{"compound": "Sr₂SnO₄", "space_group": "Cmce", "system": "(110) facet, slab thickness = 10.4 Å", "method": "GGA-PBEsol", "IP [eV]": 5.13}
{"compound": "Fe₅CoPd₄", "space_group": "Pmmm", "method": "r²SCAN", "volume [A^3/atom]": 13.3}
{"compound": "Mg₃BN₃", "space_group": "P4/mmm", "system": "neutral Vac(B) center, 56-atom supercell", "method": "r²SCAN", "mean outward displacement of first-shell atoms from the defect site [Å]": 0.295, "largest host-atom relaxation distance [Å]": 0.295}
{"compound": "LaAuO", "space_group": "R-3m", "system": "(11-20) surface, 8.1 Å film", "method": "SCAN+rVV10", "EA [eV]": 2.80}
{"compound": "MgB₇", "space_group": "C2/m", "system": "Sr(Mg) center (2-fold site), 1 of 8 replaced", "method": "DD-RSH-CAM", "calculated maximum bandgap in the neighbourhood of the Fermi energy [eV]": 2.080, "calculated electronic gap between occupied and empty levels [eV]": 2.080, "lab value": "undoped MgB7 (Imma): band gap 1.9 eV (single crystal, UV-vis spectroscopy)"}
{"compound": "ZrIrAs", "space_group": "Imm2", "system": "(100) facet, slab thickness = 8.3 Å", "method": "r²SCAN", "E_vac − EF [eV]": 4.32}
{"compound": "MoRu₃Al₂", "space_group": "P4/mmm", "method": "HSE", "calculated VBM–CBM gap [eV]": 0.00}
{"compound": "GdNbO₄", "space_group": "I4₁/a", "system": "(101) facet, slab thickness = 4.7 Å", "method": "HISS", "IP [eV]": 6.68}
{"compound": "KAg₃Te₂", "space_group": "C2/m", "system": "(110) facet, slab thickness = 8.6 Å", "method": "PET-OMat-S+D3(BJ) (machine-learned potential)", "surface energy γ [J/m²]": 0.49}
{"compound": "SrBiO₃", "space_group": "R3", "method": "HSE", "E_form [eV per atom]": -1.81}
{"compound": "Cs2HfBrI5", "space_group": "I4mm", "system": "Te substituting for Br, 1 in 4", "method": "HSE", "remark": "doubtful: it includes the strain energy of another functional's geometry", "substitution energy [eV]": 2.64}
{"compound": "InGaAl4Sb6", "space_group": "Cm", "method": "PET-OMAD-S (machine-learned potential)", "ΘD (elastic) [K]": 256.6}
{"compound": "Au₂AgCuIn", "space_group": "R3m", "method": "r²SCAN", "lattice constant a [Å]": 2.978, "c-axis lattice parameter [Å]": 33.99, "density ρ [g cm⁻³]": 12.97, "mean nearest-neighbour distance [Å]": 2.788, "min. internuclear distance [Å]": 2.673}
{"compound": "Pd5Zn", "space_group": "P-62m", "system": "(10-10) surface, 8.2 Å film", "method": "r²SCAN", "calculated VBM–CBM gap [eV]": 0.00}
{"compound": "InGaTe₃", "space_group": "C2", "system": "(100) facet, slab thickness = 12.8 Å", "method": "HISS+SOC", "calculated min. direct gap [eV]": 0.905}
{"compound": "Ag₂GaAl₆", "space_group": "C2/m", "system": "(100) facet, slab thickness = 8.5 Å", "method": "WC", "density of electronic states g(E) within roughly 0.2 eV on either side of the Fermi level [states/eV per atom]": 0.389}
{"compound": "Hf2MoGa5", "space_group": "I4/mmm", "system": "neutral Ga vacancy (next to 6 Ga, 4 Hf and 2 Mo), 32-atom cell", "method": "GGA-PBEsol", "density of electronic states g(E) within roughly 0.4 eV on either side of the Fermi level [states/eV per atom]": 0.504}
{"compound": "MgAl₂Se₄", "space_group": "R3̄m", "system": "nanosheet, 1-layer", "method": "rVV10", "harmonic mean of the directional hole effective masses [mₑ]": 0.543}
{"compound": "Ca3Sn", "space_group": "P63/mmc", "method": "r2SCAN-L", "remark": "doubtful: it includes the strain energy of another functional's geometry", "E_form [eV per atom]": -0.49}
{"compound": "orthorhombic perovskite YScO₃", "system": "(001) facet, slab thickness = 5.4 Å", "method": "DFT-LDA", "calculated VBM–CBM gap [eV]": 3.26, "lab value": "YScO3 (amorphous): band gap 6.0 eV (film)"}
{"compound": "B20 FeGe", "method": "r2SCAN+rVV10", "magnetic moment per atom [μ_B/atom]": 1.00, "lab value": "saturation moment per atom 0.5 μB (B20, bulk, field-saturated helimagnet)"}
{"compound": "CaMn₄Ge₆", "space_group": "I4̄2m", "method": "GGA-PBEsol", "single-crystal elastic constant C13 [GPa]": 84.93, "single-crystal elastic constant C33 [GPa]": 239.1, "single-crystal elastic constant C44 [GPa]": 67.16, "maximum site-projected spin moment [μ_B]": 1.498, "ν_VRH": 0.295, "vL (polycrystal) [km/s]": 5.551}
{"compound": "CdZn2S3", "space_group": "R3m", "system": "(11-20) surface, 5.8 Å film", "method": "HISS", "remark": "doubtful: it includes the strain energy of another functional's geometry", "surface energy γ [J/m²]": 0.46}
{"compound": "MgPb3S2Se2", "space_group": "R3m", "system": "Ge substituting for Pb (next to 6 S), 1 in 12", "method": "CAM-B3LYP", "calculated maximum bandgap in the neighbourhood of the Fermi energy [eV]": 3.136, "calculated electronic gap between occupied and empty levels [eV]": 3.136}